Calculated properties

PBEsol predicts that BeHgCdO3 in Imm2 has a mean atomic volume of 12 Å³ per atom.

rev-vdW-DF2 predicts that Sr<sub>4</sub>As<sub>2</sub>ClBr in P2/m (biaxial ε<sub>∥</sub> = +1%, (100) plane) has a mean atomic volume of 32 Å³ per atom.

MACE-MPA-0 (machine-learned potential) gives Mg<sub>2</sub>HgZn<sub>2</sub>Te<sub>5</sub> in I-4m2 (P = 1.5 GPa) a mean atomic volume of 32 Å³ per atom.

r2SCAN predicts that Ba<sub>3</sub>SrTaNbO<sub>9</sub> in P3m1 has a mean atomic volume of 16 Å³ per atom.

PET-OMat-S+D3(BJ) (machine-learned potential) predicts that Cd<sub>2</sub>Zn<sub>3</sub>S<sub>2</sub>Te<sub>3</sub> in R3m (biaxial ε<sub>∥</sub> = +0.8%, (0001) plane) has a mean atomic volume of 27 Å³ per atom.

r2SCAN+D3(BJ) predicts that SrCdAsI in R-3m (+2% biaxial strain in the (0001) plane) has a mean atomic volume of 33 Å³ per atom.

LDA gives 2H-tungsten diselenide (P = 1 GPa) a mean atomic volume of 19 Å³ per atom. Measurements on WSe2 (P63/mmc) at ambient pressure find a volume of 20.15 Å³/atom (diffraction).

r2SCANh predicts that ZnAl2SnN4 in Pm has a mean atomic volume of 12 Å³ per atom.

PBEsol gives InWN<sub>3</sub> in P2<sub>1</sub>/m a mean atomic volume of 15 Å³ per atom.

HSE06 predicts that Hf2ZrCN2 in P3m1 has a mean atomic volume of 12 Å³ per atom.

PBEsol predicts that C15b Laves phase MgCu<sub>4</sub>Sn (biaxial ε<sub>∥</sub> = -1%, (001) plane) has a mean atomic volume of 14 Å³ per atom.

SCAN gives Ni<sub>2</sub>SnIn in P4/mmm a mean atomic volume of 15 Å³ per atom.